{"formula": "orthorhombic InOBr", "sg": "Pmmn", "xc": "r2SCAN+rVV10", "heat of formation [eV/atom]": -1.51}
{"formula": "monoclinic AuO", "sg": "C2/c", "xc": "r²SCAN", "heat of formation [eV/atom]": -0.12}
{"formula": "rhombohedral IrSm2K2O7", "sg": "R-3c", "xc": "r²SCAN", "heat of formation [eV/atom]": -2.32}
{"formula": "Mg6GeO8", "sg": "Fm-3m", "xc": "r²SCAN", "heat of formation [eV/atom]": -2.77}
{"formula": "wurtz-stannite SnCdAg2S4", "lab value": "SnCdAg2S4 (phase not stated): formation enthalpy -383.3 kJ/mol (298 K)", "xc": "r2SCAN+rVV10", "heat of formation [eV/atom]": -0.44}
{"formula": "orthorhombic GaMg2PN4", "sg": "Pmn21", "xc": "r²SCAN", "heat of formation [eV/atom]": -0.97}
{"formula": "monoclinic MnAsO4·H2O", "sg": "C2/c", "xc": "r2SCAN+U", "heat of formation [eV/atom]": -1.52}
{"formula": "tetragonal TaRuO4", "sg": "I41md", "xc": "r²SCAN", "heat of formation [eV/atom]": -2.22}
{"formula": "tetragonal CuHfSiAs", "sg": "P4/nmm", "xc": "r²SCAN", "heat of formation [eV/atom]": -0.59}
{"formula": "Bi2OSe2", "sg": "Ibam", "xc": "r2SCAN+rVV10", "heat of formation [eV/atom]": -0.68}
{"formula": "orthorhombic Mo2Sr3O7", "sg": "Immm", "xc": "r2SCAN+U", "heat of formation [eV/atom]": -2.70}
{"formula": "Ruddlesden-Popper Fe2Sr3O7", "xc": "r²SCAN", "heat of formation [eV/atom]": -2.43}
{"formula": "orthorhombic CrPrO3", "xc": "r2SCAN+U", "heat of formation [eV/atom]": -3.13}
{"formula": "monoclinic Ta2Zn2O7", "sg": "C2/m", "xc": "r²SCAN", "heat of formation [eV/atom]": -2.48}
{"formula": "h-InMnO3", "sg": "P63cm", "xc": "r2SCAN+U", "heat of formation [eV/atom]": -1.98}
{"formula": "orthorhombic ScMgYSe4", "sg": "Imma", "xc": "r2SCAN+rVV10", "heat of formation [eV/atom]": -1.90}
{"formula": "monoclinic Na4B2O5", "sg": "C2/c", "xc": "r²SCAN", "heat of formation [eV/atom]": -2.26}
{"formula": "cubic Al7Sr6O16", "sg": "I-43d", "xc": "r²SCAN", "heat of formation [eV/atom]": -3.25}
{"formula": "monoclinic Cr3Sr5O12F", "sg": "P21", "xc": "r2SCAN+U", "heat of formation [eV/atom]": -2.80}
{"formula": "monoclinic Cr5InS8", "sg": "C2/m", "xc": "r²SCAN", "heat of formation [eV/atom]": -0.98}
{"formula": "Sr2Zn3O5", "sg": "Immm", "xc": "r²SCAN", "heat of formation [eV/atom]": -2.10}
{"formula": "rhombohedral UAs", "sg": "R-3m", "lab value": "UAs (Fm-3m): formation enthalpy -234.3 kJ/mol (298.15 K, National Bureau of Standards selected thermochemical value)", "xc": "r²SCAN", "heat of formation [eV/atom]": -1.20}
{"formula": "cubic Hg3Te2Cl2", "sg": "I213", "xc": "r2SCAN+rVV10", "heat of formation [eV/atom]": -0.55}
{"formula": "gamma′-GaSe", "lab value": "GaSe (phase not stated): formation enthalpy -158.99 kJ/mol, or -0.82391 eV/atom (298 K)", "xc": "r2SCAN+rVV10", "heat of formation [eV/atom]": -0.67}
{"formula": "hexagonal GaSr6N5", "sg": "P63/mcm", "xc": "r²SCAN", "heat of formation [eV/atom]": -0.76}
{"formula": "orthorhombic FeSr4SbO8", "sg": "Cmmm", "xc": "r2SCAN+U", "heat of formation [eV/atom]": -2.65}
{"formula": "orthorhombic Cd2MgO3", "sg": "Cmc21", "xc": "r²SCAN", "heat of formation [eV/atom]": -1.74}
{"formula": "NH4Ni(HCO2)Cl2", "sg": "C2/c", "xc": "r2SCAN+U+rVV10", "heat of formation [eV/atom]": -0.87}
{"formula": "HfZrGa", "sg": "Fmmm", "xc": "r²SCAN", "heat of formation [eV/atom]": -0.50}
{"formula": "monoclinic VCsP2S7", "sg": "C2", "xc": "r²SCAN", "heat of formation [eV/atom]": -0.79}
{"formula": "hexagonal InPtY", "sg": "P-62m", "xc": "r²SCAN", "heat of formation [eV/atom]": -1.13}
{"formula": "Ag6SeF12", "sg": "R-3", "xc": "r²SCAN", "heat of formation [eV/atom]": -1.36}